FeNi4 (I4/m), (001) surface by r²SCAN → surface energy 2.51 J/m²
Bi$_4$As$_2$Se$_3$ (P-3m1, no. 164) by HSE06+D3 → calculated band gap 0.00 eV
Sr$_2$LaTa$_3$O$_{11}$ (Immm, no. 71) by r²SCAN → formation energy -3.38 eV per atom
ZrGeTe$_3$ (C2/m, no. 12) by r2SCAN+rVV10 → calculated band gap 0.00 eV
perovskite-type YRh$_3$B, (310) face by r²SCAN → work function 4.11 eV
MgZn$_2$Te$_3$ (Imm2, no. 44), (312) face by r2SCAN+rVV10 → surface energy 0.44 J/m²
Cd$_5$SeS$_4$ (R3m, no. 160) by evGW0 from r2SCAN → least direct gap by evGW0 2.12 eV
SrLaPt$_2$P$_2$ (P6$_3$/mmc, no. 194) by r²SCAN → density 8.69 g/cm³, energy above competing phases -3 meV/atom, cohesive energy 5.39 eV/atom, states at Fermi level 0.21 per eV per atom
half-Heusler ThNiSn by r2SCANh → calculated least direct gap 0.87 eV, density 9.68 g/cm³, energy above competing phases -138 meV/atom
cubic DyCu₄Hg (F4̄3m) by r²SCAN → bulk modulus 122 GPa
CrVMoO7 (P-1) by r2SCAN+U (on a learned potential's structures, which DFT didn't relax again where its forces were small, with any size correction from that potential's own relaxations) → migration barrier for interstitial Cu along the easiest path 1.358 eV
δ-NiIn (Pm-3m), (111) surface, no spin by r²SCAN → surface energy 1.20 J/m²
BaInAs (Pnma, no. 62) by r²SCAN → bulk modulus 38 GPa
RbIrS$_2$ (R-3m, no. 166) by HSE → calculated least direct gap 2.49 eV
Nb2Te2Se (P21/m) by r2SCAN+rVV10 → density 7.45 g/cm³, energy above competing phases 7 meV/atom, cohesive energy 4.96 eV/atom, states at Fermi level 0.46 per eV per atom
LaY3O6 (Ia-3), interstitial Mg by r2SCAN, against HSE06's band edges → defect's deepest level, from the nearer band edge 1.21 eV
KTaO3 (Pnma) by HSE → calculated band gap 3.32 eV; vs lab value: KTaO3 (Pm-3m): band gap 3.5 eV (n-type)
beta-MgMoO4 (C2/m) by HSE → calculated least direct gap 5.43 eV, calculated band gap with spin-orbit coupling 5.39 eV, density 3.79 g/cm³, energy above competing phases -27 meV/atom; vs lab value: optical gap 4.97 eV (the energy at which the edge's Urbach tails converge, from 100 to 500 K, by optical absorption, on a single crystal), band gap 4.97 eV (single crystal, optical absorption edge)
Sc2GeTe4 (C2/m) by r2SCAN+rVV10 → mean surface energy of the equilibrium shape 0.39 J/m², share of the equilibrium shape on its main form of face 36 %, flatness of the equilibrium shape 1.369, elongation of the equilibrium shape 1.34, sphericity of the equilibrium shape 0.85, formation energy of a 5 nm particle -0.900 eV per atom
AgCu$_2$SbS$_4$ (I-42m, no. 121) by HSE → calculated band gap 0.71 eV
V$_5$SiC$_2$ (I4/mcm, no. 140), dilute Rh impurity by r²SCAN → heat of solution of Rh 0.86 eV, heat of solution of Rh at saturation 1.74 eV, change of volume by one atom of Rh 4.0 Å³
CdSnAsP (Cc, no. 9) by r2SCAN+rVV10 → magnetic moment 0.00 μB per atom
Sc16InGe15O56 (R-3m) by r²SCAN (remark: the magnetic order is undecided) → magnetic moment 0.01 μB per atom
Mo$_3$Cr$_{22}$Ni$_{50}$ (P1, no. 1) by r²SCAN → largest atomic moment 2.42 μB, magnetisation 0.00 T, size of the spin polarisation at Fermi level 0.00 %
Rb$_2$NaInCl$_6$ (Fm-3m, no. 225) by r2SCAN+rVV10 → density 3.13 g/cm³, energy above competing phases 7 meV/atom, cohesive energy 3.32 eV/atom
Fe$_2$Co$_4$GaSi (R-3m, no. 166), (01-18) face by r²SCAN → work function 4.73 eV
CaZn$_2$P$_2$ (P-3m1, no. 164), (0001) face by r2SCAN+rVV10 → surface energy 0.73 J/m²
BaPbP (P4/nmm, no. 129) by r²SCAN → energy of the cheapest swap of two unlike atoms 1.85 eV
LaSiO$_3$F (P-62c, no. 190), (11-21) face by r²SCAN (remark: perhaps lowered by a distortion) → surface energy 1.16 J/m²
NiTaO4 (I41md) by r²SCAN → flatness of the equilibrium shape 1, mean surface energy of the equilibrium shape 1.05 J/m²
Ac$_2$SnI$_2$ (R-3m, no. 166) by r2SCAN+rVV10 → bulk modulus 21 GPa
ZnRu$_2$O$_6$ (P4$_2$/mnm, no. 136) by r²SCAN → magnetic moment 0.00 μB per atom